{"formula": "BaRh₂GeAs", "sg": "I4mm", "case": "-1.5% (001) biaxial strain", "xc": "r2SCAN+SOC", "electronic density of states near the Fermi level (within about 0.2 eV) [states/eV per atom]": 0.393, "strain energy Es [meV/atom]": 4.841, "mean in-plane stress (negative in compression) [GPa]": -2.426}
{"formula": "Pt2CuLi", "sg": "Fm-3m", "xc": "HSE06", "electronic density of states near the Fermi level (within about 0.2 eV) [states/eV per atom]": 0.381, "average electron speed at the Fermi level [10⁵ m/s]": 6.374, "GH [GPa]": 35.24, "Hill Young's modulus EH [GPa]": 98.34, "C11 [GPa]": 163.6, "C12 [GPa]": 152.9}
{"formula": "NiAs-type SnCu", "case": "shear strain of +1.5% between the [0001] and [112̄0] directions", "xc": "HSE06", "electronic density of states near the Fermi level (within about 0.2 eV) [states/eV per atom]": 0.266, "average electron speed at the Fermi level [10⁵ m/s]": 13.34, "strain energy Es [meV/atom]": 0.926, "shear stress τ [GPa]": 0.995}
{"formula": "RuCo₃Al₄", "sg": "P4/mmm", "xc": "SCAN", "electronic density of states near the Fermi level (within about 0.2 eV) [states/eV per atom]": 0.295}
{"formula": "Rh5Cd", "sg": "P4/mmm", "case": "+1.2% uniaxial strain along [110]", "xc": "WC", "electronic density of states near the Fermi level (within about 0.2 eV) [states/eV per atom]": 1.342}
{"formula": "ordered Mg₀.₅Zn₁.₅Pd", "sg": "P6/mmm", "xc": "r2SCAN+SOC", "electronic density of states near the Fermi level (within about 0.2 eV) [states/eV per atom]": 0.305}
{"formula": "Au3Cu5", "sg": "Cmmm", "case": "at 3 GPa", "xc": "rev-vdW-DF2", "electronic density of states near the Fermi level (within about 0.2 eV) [states/eV per atom]": 0.290}
{"formula": "BaHfBi₂", "sg": "R3̄m", "xc": "LDA", "electronic density of states near the Fermi level (within about 0.2 eV) [states/eV per atom]": 0.244, "average electron speed at the Fermi level [10⁵ m/s]": 6.081}
{"formula": "SrTaIr", "sg": "P4/nmm", "xc": "MS-B86bl", "electronic density of states near the Fermi level (within about 0.2 eV) [states/eV per atom]": 0.665}
{"formula": "Mg₂Y₂LuIn", "sg": "P3̄m1", "case": "-0.75% (0001) biaxial strain", "xc": "r²SCAN", "electronic density of states near the Fermi level (within about 0.2 eV) [states/eV per atom]": 0.713, "strain energy Es [meV/atom]": 1.289, "mean in-plane stress (negative in compression) [GPa]": -1.084}
{"formula": "Ti₂TaGeSi₅", "sg": "C2", "xc": "PBEsol", "electronic density of states near the Fermi level (within about 0.2 eV) [states/eV per atom]": 0.299, "GH [GPa]": 136.5, "Hill Young's modulus EH [GPa]": 320.7, "polycrystalline Poisson's ratio ν (Hill average)": 0.175, "polycrystalline longitudinal sound velocity [km s⁻¹]": 7.387, "S-wave velocity of the polycrystalline material [km s⁻¹]": 4.638}
{"formula": "C15 TaCr₂", "xc": "OFR2", "electronic density of states near the Fermi level (within about 0.2 eV) [states/eV per atom]": 0.938}
{"formula": "rhombohedral Sb", "sg": "R-3m", "case": "+3% biaxial strain in the (10-10) plane, other dimensions held", "xc": "v2-sregTM", "electronic density of states near the Fermi level (within about 0.2 eV) [states/eV per atom]": 0.080}
{"formula": "PdNiSi₄", "sg": "R3̄m", "xc": "TPSS", "electronic density of states near the Fermi level (within about 0.2 eV) [states/eV per atom]": 0.342}
{"formula": "Zr₃NiAuCuAl₃", "sg": "P6̄", "xc": "WC", "electronic density of states near the Fermi level (within about 0.2 eV) [states/eV per atom]": 0.483}
{"formula": "Fe₃Ge", "sg": "Fm3̄m", "case": "+1.2% [111] uniaxial strain", "lab value": "unstrained Fe3Ge (Pm-3m): ordered moment 2.2 μB (for Fe, magnetization and Mossbauer spectroscopy)", "xc": "optB88-vdW", "electronic density of states near the Fermi level (within about 0.2 eV) [states/eV per atom]": 0.803, "average electron speed at the Fermi level [10⁵ m/s]": 2.657, "spin polarisation of the electronic states near the Fermi level [%]": -22.60, "maximum site-projected spin moment [μ_B]": 2.531, "strain energy Es [meV/atom]": 1.516, "tension-positive uniaxial stress [GPa]": 3.406}
{"formula": "InB₂As₂Sb", "sg": "Imm2", "xc": "r2SCAN+rVV10", "electronic density of states near the Fermi level (within about 0.2 eV) [states/eV per atom]": 0.226}
{"formula": "Mg₃Rh₂Ir", "sg": "Cmmm", "xc": "PBEsol", "electronic density of states near the Fermi level (within about 0.2 eV) [states/eV per atom]": 0.772, "GH [GPa]": 62.49, "Hill Young's modulus EH [GPa]": 162.7, "directionally averaged bare plasma frequency [eV]": 6.911, "(ρλ)_avg over directions [10⁻¹⁶ Ω m²]": 7.354, "polycrystalline Poisson's ratio ν (Hill average)": 0.302}
{"formula": "MgHg₃RhNi", "sg": "C2/m", "case": "at a pressure of 12 GPa", "xc": "HSE06", "electronic density of states near the Fermi level (within about 0.2 eV) [states/eV per atom]": 0.322}
{"formula": "Nb₂VMn₃", "sg": "P4/mmm", "xc": "r2SCAN+rVV10", "electronic density of states near the Fermi level (within about 0.2 eV) [states/eV per atom]": 0.295}
{"formula": "Sc₂PdCu", "sg": "P4/mmm", "xc": "r²SCAN", "electronic density of states near the Fermi level (within about 0.2 eV) [states/eV per atom]": 0.646, "average electron speed at the Fermi level [10⁵ m/s]": 5.413}
{"formula": "LaY₂Cu", "sg": "P4/mmm", "xc": "HSE06", "electronic density of states near the Fermi level (within about 0.2 eV) [states/eV per atom]": 0.948, "average electron speed at the Fermi level [10⁵ m/s]": 3.670}
{"formula": "Hf₂Sn₂O", "sg": "P3̄m1", "xc": "HISS", "electronic density of states near the Fermi level (within about 0.2 eV) [states/eV per atom]": 0.399}
{"formula": "Mg₂ScZrAu₂In₂", "sg": "P4̄m2", "xc": "vdW-DF3-opt1", "electronic density of states near the Fermi level (within about 0.2 eV) [states/eV per atom]": 0.358}
{"formula": "ordered InSb₀.₂₅P₀.₇₅", "sg": "Pm3̄m", "xc": "LAK", "electronic density of states near the Fermi level (within about 0.2 eV) [states/eV per atom]": 0.564}
{"formula": "Y₃PBi₂", "sg": "P3̄m1", "xc": "r²SCAN", "electronic density of states near the Fermi level (within about 0.2 eV) [states/eV per atom]": 0.164}
{"formula": "Ni₄HgSb", "sg": "C2/m", "xc": "r2SCAN+rVV10", "electronic density of states near the Fermi level (within about 0.2 eV) [states/eV per atom]": 0.666}
{"formula": "MoB3", "sg": "R-3m", "xc": "HSE06", "electronic density of states near the Fermi level (within about 0.2 eV) [states/eV per atom]": 0.093}
{"formula": "hR24-tungsten triboride", "sg": "R3̄m", "xc": "r²SCAN", "electronic density of states near the Fermi level (within about 0.2 eV) [states/eV per atom]": 0.097}
{"formula": "CuTi₂As₃", "sg": "P4̄m2", "xc": "HSE06", "electronic density of states near the Fermi level (within about 0.2 eV) [states/eV per atom]": 0.325}
{"formula": "trigonal BaSi2", "sg": "P-3m1", "xc": "OFR2", "electronic density of states near the Fermi level (within about 0.2 eV) [states/eV per atom]": 0.304, "average electron speed at the Fermi level [10⁵ m/s]": 5.414}
{"formula": "AlB2-type scandium diboride", "xc": "LDA", "electronic density of states near the Fermi level (within about 0.2 eV) [states/eV per atom]": 0.306, "average electron speed at the Fermi level [10⁵ m/s]": 6.058}